Computed values

beta-cristobalite AlPO4
functional: r2SCAN meta-GGA
high-frequency dielectric constant ε∞: 1.95
lowest zone-center optical phonon frequency: -85 cm-1
ω_max(Γ) with LO–TO splitting: 1289 cm-1
experimental value: AlPO4 (P3221): electronic permittivity = 2.32 (in the basal plane, optical value quoted from Weber's handbook)